Computed values

Compound, Space group, Case, experiment, Functional, Remark, Result
Ca2SiN2Cl2, C2/m, at 2 GPa, -, r²SCAN, -, G_VRH 20.69 GPa; Young's modulus (Voigt–Reuss–Hill average) 55.35 GPa
GeTi5C5Sn, Cm, -, -, MACE-MPA-0 (machine-learned potential), without LO-TO splitting, ω_max(Γ) 687 cm^-1
C3 Nb4 Si1, P63/mmc, -, -, PET-MAD-S 1.6 (machine-learned potential), -, ΔEf -0.65 eV per atom
Ga1 N1, -, -, band gap 3.4 eV (bulk), RPBE, -, calculated band-gap energy 1.63 eV
Al1 In1 O3, Pm-3m, -, -, r²SCAN, -, incompressibility 206 GPa
Fe2 Mn1 Ni3, P4/mmm, -, -, WC, -, total magnetic moment per atom 1.46 Bohr magnetons per atom
KCoF3, P4/mmm, +1.6% uniaxial strain along [110], -, DFT-LDA, doubtful, DOS within ~0.4 eV of EF 0.695 states/eV per atom
wurtzite BeO, -, +1.6% strain applied along the [0001] axis, unstrained BeO (P63mc): volume 6.90 Å³/atom (diffraction), GGA-PBEsol, -, cell volume per atom 7.0 A^3/atom
Ag1 Al1 Au1, R3m, -, -, TPSS, -, DOS within ~0.2 eV of EF 0.249 states/eV per atom; Fermi velocity averaged over the Fermi surface 10.58 10⁵ m/s
Pb3SnHf2O9, P4/mmm, -, -, GGA-PBEsol, doubtful, hole conductivity effective mass (directional harmonic mean) 1.719 m_e
Al1 Ga2 Sb3, Cc, -, -, PET-OMat-S (machine-learned potential), -, ΔEf -0.14 eV per atom
Ge1 Se1 Th1, I4/mmm, -, -, AM05, doubtful, DOS within ~0.2 eV of EF 0.204 states/eV per atom
In2GaTe2S2, Pm, +1% uniaxial strain along [100], -, PBE+D3(BJ), -, DOS within ~0.4 eV of EF 0.270 states/eV per atom; total energy per atom referenced to zero strain 0.242 meV/atom; axial stress under uniaxial loading (tensile positive) 0.328 GPa
rock salt VC, -, +1% isotropic strain within the (001) plane, -, LDA (VWN), -, DOS within ~0.2 eV of EF 0.580 states/eV per atom; Fermi velocity averaged over the Fermi surface 4.576 10⁵ m/s
C1 Ge1 Sn6, Pm, -, -, DFT-LDA, -, cell volume per atom 26.5 A^3/atom
Br1 Ge1 P1 Pb1, Pmn21, -2% isotropic strain within the (010) plane, -, rev-vdW-DF2, -, calculated band-gap energy 0.26 eV
In1 N5 Sc3 Y1, Cm, "+2% (010) biaxial strain, out-of-plane dimension fixed", -, PET-OMAD-S+D3(BJ) (machine-learned potential), -, total energy per atom referenced to zero strain 12.95 meV/atom; average of the two in-plane principal stresses (tension taken as positive) 8.521 GPa
Sr2ScTaO6, Amm2, +1.8% shear strain between [001] and [100], -, vdW-DF, doubtful: the cell may not be fully relaxed, "calculated direct gap Eg,dir 1.589 eV"
Ag2CuSn, Pmn21, at 5 GPa, -, DFT-LDA, -, DOS within ~0.2 eV of EF 0.246 states/eV per atom
B3 ZnO, -, -, band gap 3.27 eV (zinc blende), DFT-LDA, -, "calculated direct gap Eg,dir 0.638 eV"
Ba2SrSn3O9, P-3m1, on the lattice of Ba2SrTi3O9, -, GGA-PBE, -, mean nearest-neighbor separation 2.163 Å; mean distance between the tin site and the 6 closest atoms 2.002 Å
Ba1 O9 Sn3 Sr2, P-3m1, -, -, LAK, -, average electron effective mass 0.24 m_e
Cd1 Co1 O2, Pmc21, AFM stacking of FM (001) layers, -, GGA-PBE, doubtful: it includes the strain energy of another functional's geometry, energy relative to the ferromagnetically initialized state -41.73 meV per Co atom
Cu1 In1, R-3m, -, -, GGA-PBEsol, -, volumetric mass density 8.537 g/cm³; mean nearest-neighbor separation 2.752 Å; unit-cell edge length a 3.093 Å; unit cell dimension c 12.56 Å; mean distance between the copper site and the 6 closest atoms 2.752 Å